DFT results

Crystal  Symmetry  System  Theory  Volume [Å³ per atom]  experiment
W2MoS6  Cm, No. 8  -  rVV10  18.5  -
ZrTe2Cl2  C2/m  -  r²SCAN+D3(BJ)  27.9  -
ZrSSe  P2_1/m, No. 11  -  r²SCAN+rVV10  24.4  -
Ca2CdWO6  R3, No. 146  -  HSE06  13.2  -
YAgGa2Al  I-4m2  -  TM  18.6  -
H4PbNCl3  R3, No. 146  -  CHGNet 0.3.0+D3(BJ) (machine-learned potential)  19.1  -
Sr2MgSb2  Cmc2_1, No. 36  -0.8% uniaxial deformation along [001]  HSE06  34.1  -
BaS3 (barium trisulfide)  P-42_1m, No. 113  +1.5% (001) biaxial strain  PBEsol  24.2  unstrained BaS3 (P21212): volume 24.16 Å³/atom (diffraction)